Simulation summary

According to DFT-LDA, LaYO3 [Cm] (-1% biaxial strain in the (001) plane) has a distance from oxygen to the furthest atom in its first coordination sphere of 2.577 Å and a strain along the (001) plane normal of 0.808 %.

According to PBE+rVV10L, Mo2S2SeTe [P3m1] ((0001) in-plane biaxial strain of +1%) has a harmonic average of the effective mass of holes over crystal directions of 1.008 mₑ, a ΔE vs. the undeformed cell of 2.632 meV per atom and a mean in-plane stress σ∥ (positive = tensile) of 2.092 GPa.

At the DFT (r2SCAN) level, Zr5TiN6 [Pmmm] (biaxially strained by -3% in the (001) plane, cell otherwise fixed) shows an avg. NN distance rNN of 2.194 Å, a shortest Zr–neighbor distance in the first coordination shell of 2.202 Å and a distance from zirconium to the furthest atom in its first coordination sphere of 2.280 Å.

At the DFT (r2SCAN) level, a two-dimensional structure of SnS2 shows a min. optical phonon freq. at Γ (imag. as negative) of 201.6 cm⁻¹.

According to DFT-LDA, SnCuO2 [P4/nmm] has an E_f of -0.97 eV/atom.

At the DFT-LDA level, CuFeSeTe [Pmm2] shows a theoretical Eg of 0.00 eV.

According to PET-MAD-S 1.6 (machine-learned potential), InGaO3 [R3c] ((0001) in-plane biaxial strain of +1.6%) has an average volume per atom of 11.2 Å3/atom. In experiments on unstrained InGaO3 (P63/mmc), the volume is 11.42 Å³/atom (diffraction).

According to GFN1-xTB (tight binding), SnSi4C5 [I-4m2] ((100) in-plane biaxial strain of -3%) has a harmonic average of the effective mass of holes over crystal directions of 0.827 mₑ, a ΔE vs. the undeformed cell of 30.26 meV per atom and a mean in-plane stress σ∥ (positive = tensile) of -14.35 GPa.

At the r2SCAN+rVV10 level, NaSb2NbO6 [P4mm] shows a harmonic average of the effective mass of holes over crystal directions of 1.123 mₑ.

According to B3LYP, Sb2SSeTe [R3m] (+1.5% biaxial strain in the (0001) plane) (remark: doubtful: the step to a band edge, which was taken from another method's bands, may not hold here) has a theoretical direct gap Eg,dir of 0.940 eV.

According to DFT-LDA, CuSnAlAs2 [Pmmm] has an E_f of 0.21 eV/atom.

According to DFT (PBEsol), Ti2Mo2Ge3Si5 [Amm2] has an E_f of -0.44 eV/atom.

According to PBE+D3(BJ), AlBNAs [P-6m2] has an E_f of -0.17 eV/atom.

At the HSE06@PBE level, Li2GaAlO4 [C2/m] ((001) in-plane biaxial strain of +1%) shows a theoretical Eg of 6.22 eV.

At the GFN1-xTB (tight binding) level, 4H-Ge (relaxed from P63/mmc) shows an elastic modulus C44 of 27.77 GPa, a Poisson's ratio from the Hill-averaged bulk and shear moduli of 0.308, a theoretical Vickers hardness (Hv, empirical model) of 4.631 GPa, an isotropic aggregate VP of 4.727 km/s, an aggregate shear-wave velocity VS of 2.490 km/s and a θD from the mean sound velocity of 285.8 K. Experimentally, Ge (3-layer polytype, Fd-3m) has a Debye temperature of 360 K (calorimetric, fitted where Cm = half of 3R). Experimentally, Ge (Fd-3m) has a longitudinal speed of sound of 5400 m/s (low frequency). Experimentally, Ge (cubic, Fd-3m) has a Poisson's ratio of 0.278 and a transverse speed of sound of 3.2 km/s. Experimentally, Ge (diamond, Fd-3m) has a Knoop hardness of 800 kgf/mm² (298 K).

According to PET-MAD-S 1.6 (machine-learned potential), Si2GeSn [Pmm2] (biaxially strained by +3% in the (001) plane, cell otherwise fixed) (remark: without LO-TO splitting) has a maximum zone-center phonon frequency (no LO-TO splitting) of 413 cm⁻¹.

At the LAK level, cubic GaN shows an energy difference ΔE with respect to the wurtzite phase of 7.76 meV per atom.

According to DFT (PBEsol), Y2NP [R-3m] (-1.6% uniaxial strain along [1-100]) has an average volume per atom of 17.7 Å3/atom.

At the DFT-LDA level, RuVO4 [Cmmm] (on the lattice of RuNbO4) shows a N(E) within ~0.2 eV of EF of 0.965 states/eV per atom, a spin polarisation near the Fermi level of 21.95 % and a highest spin moment of any atom of 0.384 μ_B.

At the PBE+D3(BJ) level, Sn2S3Se [Pm] ((100) in-plane biaxial strain of +1%) shows a cell length a of 5.795 Å, a b of 3.746 Å, a c lattice constant of 6.479 Å, a crystallographic density Dx of 4.870 g/cc, an avg. NN distance rNN of 2.614 Å and a shortest Se–neighbor distance in the first coordination shell of 2.701 Å.

According to DFT (r2SCAN), CsAgF3 [I4/mcm] ((001) in-plane biaxial strain of +2.4%) has a N(E) within ~0.2 eV of EF of 0.219 states/eV per atom, a ΔE vs. the undeformed cell of 2.138 meV per atom and a mean in-plane stress σ∥ (positive = tensile) of 1.144 GPa.

At the rev-vdW-DF2 level, TaPF [P3m1] shows a N(E) within ~0.2 eV of EF of 0.656 states/eV per atom and a mean Fermi velocity ⟨vF⟩ of 3.723 10⁵ m/s.

According to DFT-LDA, ScCu2GaO4 [P-3m1] has a theoretical direct gap Eg,dir of 1.508 eV.

According to DFT (PBE), Pb2HgSe3 [Immm] (remark: doubtful) has a N(E) within ~0.2 eV of EF of 0.093 states/eV per atom.